Computed values

| Compound | Space group | System | Functional | Result | experiment |
|---|---|---|---|---|---|
| Ru6Ge2Si | P-6 | (0001)-plane biaxial strain: -0.5% | GGA-PBEsol | lattice constant a 6.106 Å; lattice constant c 3.836 Å; density 10.45 g/cm³; mean distance to the nearest neighbour 2.394 Å; shortest distance from Ru to its first shell of neighbours 2.304 Å; longest distance from Ru to its first shell of neighbours 2.985 Å | - |
| ordered Ta0.6Nb0.4C | C2/m | (010)-plane biaxial strain: -2.4% | GGA-PBEsol | lattice constant a 10.17 Å; lattice constant b 3.192 Å; lattice constant c 7.512 Å; density 12.34 g/cm³; mean distance to the nearest neighbour 2.165 Å; shortest distance from Ta to its first shell of neighbours 2.160 Å | - |
| NbW3S4Se4 | Pm | - | PBE+D3(BJ) | lattice constant a 5.637 Å; lattice constant b 3.253 Å; lattice constant c 12.34 Å; density 7.990 g/cm³; mean distance to the nearest neighbour 2.454 Å; β of the conventional cell 90.03 ° | - |
| Ba3Si6N2O12 | P-3 | -1% uniaxial deformation along [1-100] | r²SCAN | lattice constant a 7.470 Å; lattice constant c 6.501 Å; density 4.202 g/cm³; mean distance to the nearest neighbour 1.772 Å; shortest distance from Si to its first shell of neighbours 1.588 Å; longest distance from Si to its first shell of neighbours 1.732 Å | unstrained Ba3Si6N2O12 (P-3): a = 7.522, c = 6.468 Å (X-ray diffraction) |
| ZrTa2RuCo | P4/mmm | - | GGA-PBE | lattice constant a 3.189 Å; lattice constant c 16.32 Å | - |
| zirconium mononitride (ZrN) | Fm-3m | at 9 gigapascals | GGA-PBEsol | lattice constant a 4.506 Å; density 7.638 g/cm³; mean distance to the nearest neighbour 2.253 Å; mean distance from the Zr site to its 6 nearest neighbours 2.253 Å | ZrN (Fm-3m) at ambient pressure: density 7.32 g/cm³ (theoretical density); ZrN (cubic, Fm-3m) at ambient pressure: a = 4.576 Å (powder) |
| Ti3Co3Si2Ge | P-6 | (0001)-plane biaxial strain: +2% | GGA-PBE | lattice constant a 6.210 Å; lattice constant c 3.615 Å; density 6.178 g/cm³; mean distance to the nearest neighbour 2.435 Å; shortest distance from Ti to its first shell of neighbours 2.567 Å; longest distance from Ti to its first shell of neighbours 3.276 Å | - |
| WFeCu2Sb2 | P4mm | - | GGA-PBEsol | lattice constant a 3.613 Å; lattice constant c 7.293 Å; density 10.64 g/cm³; mean distance to the nearest neighbour 2.565 Å; shortest distance from Cu to its first shell of neighbours 2.496 Å; longest distance from Cu to its first shell of neighbours 2.611 Å | - |
| ordered Ge0.25Si0.75C | Cm | (001)-plane biaxial strain: +1% | GGA-PBE | lattice constant a 9.985 Å; lattice constant b 2.892 Å; lattice constant c 6.670 Å; density 3.683 g/cm³; mean distance to the nearest neighbour 1.812 Å; shortest distance from C to its first shell of neighbours 1.522 Å | - |
| HfSiC2 | Cm | (001)-plane biaxial strain: -2% | LDA | lattice constant a 26.31 Å; lattice constant b 3.137 Å; lattice constant c 5.605 Å; density 8.428 g/cm³; mean distance to the nearest neighbour 1.951 Å; shortest distance from Hf to its first shell of neighbours 2.070 Å | - |
| InFeMo2O8 | P1 | - | PBE+U | lattice constant a 5.153 Å; lattice constant b 7.511 Å; lattice constant c 7.566 Å | - |
| Pt3Pd5Ge8 | Pm | -0.5% biaxial strain in the (100) plane | GGA-PBE | lattice constant a 5.846 Å; lattice constant b 3.660 Å; lattice constant c 12.45 Å; density 10.58 g/cm³; mean distance to the nearest neighbour 2.517 Å; shortest distance from Pd to its first shell of neighbours 2.512 Å | - |